DFT results

reaction of adsorbed MoI4 with adsorbed H to form adsorbed MoI3 and adsorbed HI on the Si-terminated (110) facet of Mo3Si by harmonic transition-state theory on r2SCAN+rVV10//rev-vdW-DF2 (remark: the same calculation in rev-vdW-DF2 missed its lab check on barriers; the barrier may be too low, as DFT didn't follow the whole path) → log10 of the forward rate constant in s⁻¹ (200 °C, per site at unit coverages) -2.8, log10 of the forward rate constant in s⁻¹ (300 °C, per site at unit coverages) 0.3, log10 of the forward rate constant in s⁻¹ (400 °C, per site at unit coverages) 2.5, log10 of the backward rate constant in s⁻¹ (300 °C, per site at unit coverages) 0.3
IrSi (Pnma), (101) surface, outer planes as cut: Ir2/Si/Si/Si at depths of 0.0/0.2/0.7/1.7 Å, axes: 5.6 × 3.3 × 6.3 Å by rev-vdW-DF2 (remark: not checked against measurements) → work function 4.94 eV [experiment: IrSi (Pnma): work function 5.08 eV (photoemission in UHV)]
gas-phase dissociation AlMe3(NCMe) → AlMe2(NCMe) + CH3, NCMe: acetonitrile by PBE0-D3(BJ)//ωB97X-D3(BJ) (remark: not checked against measurements) → bond dissociation energy at 0 K 2.96 eV
pristine molybdenum (110) substrate, O atom (bonded to S, and to Mo of the surface; one of 2 alike) of intact adsorbed MeSO3H, surface concentration Γ = 0.89 nm⁻² by r2SCAN ΔSCF on r2SCAN+rVV10 geometries (remark: its lab check passed, but had no case like this; at best metastable, as a reacted form is lower) → core-level O 1s binding energy (from the Fermi level, calibrated to one measured line) 533.16 eV
gaseous WO2I⁻, anion of: iododioxotungsten by ωB97M-V//ωB97X-D3(BJ) (remark: spin-contaminated) → ground-state spin multiplicity 1
Y-doped m-ZrO2 (P21/c, 6.25% cation substitution, charge-compensating vacancies at 1.56% of O sites, dopants sequentially filling neighboring cation planes normal to the polar-phase b axis), Zr30Y2O63 supercell, cell shape and volume relaxed to zero stress by r2SCAN+rVV10 → mean Born effective charge of Y 3.93 e, mean Born effective charge of Zr 5.27 e, mean Born effective charge of O -2.63 e
monoclinic indium gallium zinc oxide (InGaZnO4) (P2/m), vacancy on the Zn sublattice, Ga and Zn ordered in rows, charge -2, atom: Ga with 5 O at 1.87 to 2.02 Å, 3.1 Å from the defect by r2SCAN ΔSCF (remark: such values missed their lab check, which had only other elements) → core-level Ga 2p binding-energy shift (relative to the perfect crystal) -0.94 eV, initial-state part of the Ga 2p shift (relative to the perfect crystal) -0.96 eV, final-state (screening) part of the Ga 2p shift (relative to the perfect crystal) 0.02 eV
a Si dangling bond (backed by three N) near the interface of Si3N4 on the polar faces of Al0.25Ga0.75N, 1.0 Å into the amorphous Si3N4 from interface 2, the N face, (000-1), of Al0.25Ga0.75N against Si3N4, total charge 0, reaction: Si• + H2 → Si-H + H by DFT-r2SCAN (remark: one path at one site in one model; not checked against measurements) → energy of the initial state relative to the neutral dangling bond alone and H2 in the gas 0.12 eV, energy of the transition state relative to the neutral dangling bond alone and H2 in the gas 0.69 eV, reaction energy from separated reactants to separated products 0.71 eV
bare Ru(0001), reaction [C4H10O3P]H* + RuCp2 → [C4H10O3P]Ru(C5H5)* + CpH (RuCp2 = bis(cyclopentadienyl)ruthenium) at a full inhibitor layer of butylphosphonic acid (bound by BuPO3H2 → PC4H10O3* + ½ H2; 5.7 per nm²), 1.57 nm² cell, gas at 10 Pa by transition-state theory on r2SCAN+rVV10 (remark: not checked against measurements; from a constrained structure, not a true saddle; the final products' energy is unknown; the reference layer relaxed to a lower form; with estimated vibrations) → log10 of the net rate per site in s⁻¹, ignoring competing reactions (150 °C) -85.5, log10 of the net rate per site in s⁻¹, ignoring competing reactions (250 °C) -69.2, log10 of the net rate per site in s⁻¹, ignoring competing reactions (350 °C) -58.1
clean (111) surface of copper, reaction [C11H19O2]* + Ru(tmm)(CO)3 → [C11H19O2]Ru(tmm)(CO)2* + CO (Ru(tmm)(CO)3 = tricarbonyl(trimethylenemethane)ruthenium) at a full inhibitor layer of 2,2,6,6-tetramethyl-3,5-heptanedione (enol) (bound by Hthd → C11H19O2* + ½ H2; 1.3 per nm²), lateral cell area: 1.48 nm² by optB88-vdW//r2SCAN+rVV10 (remark: not checked against measurements; from a constrained structure, not a true saddle) → transition-state energy (relative to the separated reactants) 1.34 eV, activation barrier (from the adsorbed state) 1.63 eV
amorphous In-Zn-O with In:Zn = 2:1, O atom (neighbours Zn at 1.97 Å (which has 4 O), In at 2.11 Å (4 O), In at 2.17 Å (6 O); 2.33 Å from the defect) at an O vacancy (charge +2; the missing O was bonded to 3 In and 1 Zn; nearest metals In at 2.1 Å, In at 2.2 Å, Zn at 2.3 Å, In at 2.7 Å and Zn at 3.2 Å) by HSE06 on r2SCAN geometries (remark: such values missed their lab check; a learned potential made the glass; includes a lasting rearrangement of the glass) → quadrupole coupling C_Q of ¹⁷O 5.16 MHz, field-gradient asymmetry η 0.38
gas-phase reaction Al(CH3CH(CH2)CH3)2(acac) → Al(CH3CH(CH2)CH3)(acac) + CH3CH(CH2)CH3, acac: acetylacetonate by a collision-limit estimate on ωB97M-V//PBE0-D3(BJ) with Lindemann falloff (remark: not checked against measurements) → log10 of an upper bound on the rate constant in s⁻¹ (300 °C, in 100 Pa of N2) -7.8
aqueous half-reaction [Cu(C3H10N2)(H2O)3]²⁺ + e⁻ ⇌ [Cu(C3H10N2)(H2O)]⁺ + 2 H2O, ligand, in any protonation state: 1,3-diaminopropane by PBE0-D3(BJ)/SMD//B3LYP-D4 with 12 explicit outer waters (remark: the method's mean absolute error on like measurements is 0.19 V) → standard reduction potential vs SHE -0.12 V
gaseous RuOF2, name: difluorooxoruthenium by B2GP-PLYP-D3(BJ)//ωB97X-D3(BJ) → electronic energy of the triplet relative to the singlet 0.21 eV
(2×1)-reconstructed Si(100) surface with each dimer atom capped by a single H, etch step (*Si)2(*SiH)SiF + HF(g) → (*Si)2SiF2 + *SiH2 (HF breaking the Si-Si dimer bond; doped with As; As in place of a subsurface Si, two bonds from the site), periodic slab with a lateral area of 1.18 nm² by r2SCAN+rVV10 (remark: not checked against measurements; a state is metallic, and so sensitive to the k-mesh) → adsorption energy before reaction (negative if bound) -0.39 eV
amorphous SiO2 with a surface OH density of 4.1 nm⁻², C atom (in a molecule with no bond to the surface; bonded to 3 H and N; one of 8 alike) of intact adsorbed Sn(NMe2)4, surface concentration Γ = 0.69 nm⁻² by HSE06 ΔSCF on r2SCAN+rVV10 geometries (remark: not checked against measurements; one small patch, and a learned potential made the glass; the surface is metastable, as it has a lower form; at best metastable, as a reacted form is lower) → core-level C 1s binding-energy shift (relative to C bonded to 3 H and N in gaseous Sn(NMe2)4) 0.59 eV
MnP-type NiSi (Pnma), As migration by the vacancy mechanism, path: the lowest for long-range travel along one line, on Si's site, paired with a vacancy of Si by DFT-r2SCAN (remark: not checked against measurements) → lowest principal value of the saddle's elastic dipole less the ground state's orientation average (positive if it expands the crystal) 2.1 eV, middle principal value of the saddle's elastic dipole less the ground state's orientation average (positive if it expands the crystal) 5.2 eV, highest principal value of the saddle's elastic dipole less the ground state's orientation average (positive if it expands the crystal) 9.4 eV
SiH3CH3 on the (110) surface of tungsten by detailed balance with unit sticking on r2SCAN+rVV10//rev-vdW-DF2 (remark: the same calculation in rev-vdW-DF2 missed its lab check on binding energies) → log10 of the desorption rate constant in s⁻¹ (200 °C) -18.8, log10 of the desorption rate constant in s⁻¹ (300 °C) -12.6, log10 of the desorption rate constant in s⁻¹ (400 °C) -8.3
inward N diffusion step at the Al3Sc(111) surface terminated by Al and Sc, most weakly bound atom of a 4.6 atoms/nm² N adlayer (4 per cell), the rest remaining adsorbed, from its most stable subsurface site within 2.15 Å of the surface to its most stable site at a depth of 2.15–4.3 Å by r2SCAN+rVV10 + harmonic transition-state theory on rescaled rev-vdW-DF2 geometries and vibrations (remark: not checked against measurements) → log10 of the rate constant in s⁻¹ (200 °C) -4.2, log10 of the rate constant in s⁻¹ (300 °C) -1.1, log10 of the rate constant in s⁻¹ (400 °C) 1.0
gaseous RhMe(CO), name: carbonyl(methyl)rhodium by binary-encounter-Bethe (BEB) theory on Hartree-Fock orbitals with an ωB97M-V threshold (remark: not checked against measurements; Hartree-Fock's electronic state may differ from DFT's) → electron-impact ionization rate coefficient (Maxwellian electrons, kT = 2 eV) 5.4e-16 m³/s, electron-impact ionization rate coefficient (Maxwellian electrons, kT = 3 eV) 3.4e-15 m³/s, electron-impact ionization rate coefficient (Maxwellian electrons, kT = 5 eV) 1.8e-14 m³/s, electron-impact ionization rate coefficient (Maxwellian electrons, kT = 10 eV) 8.6e-14 m³/s
Al interstitial in a-SrTiO3, net charge +3, mean of the cells by DFT-r2SCAN (remark: not checked against measurements; a learned potential made the glass; a lower path may be missing) → barrier to migrate 10 Å from its lowest site 2.93 eV
monoclinic tantalum fluoride (TaF5) (C2/m) by r2SCAN+rVV10//rev-vdW-DF2 (remark: not checked against measurements; has imaginary modes) → energy of formation -3.49 eV per atom [experiment: formation enthalpy -1902 kJ/mol (298 K)]
one Cu atom on free-standing graphene with a divacancy whose 4 rim atoms are replaced by N by r2SCAN+rVV10 (remark: not checked against measurements; the atom falls into the opening, which then holds it; leaving the opening costs more) → barrier to pass through the sheet from where it lands 0.00 eV
interstitial H near the interface of amorphous SiO2 on amorphous InGaZnO4, 0.9 Å into the amorphous InGaZnO4 from interface 1, bonded to 1 O at charge +1, bonded to 2 Ga at charge -1 by DFT-HSE06 (remark: one site in one model; one charge is only metastable; this method missed its lab check; includes rebonding) → vertical level above valence band of amorphous InGaZnO4 (charge 0 to +1) -0.16 eV, relaxation energy after the vertical transition (charge 0 to +1) 6.03 eV, mass-weighted displacement ΔQ between the charge states (+1/0) 16.0 amu^½ Å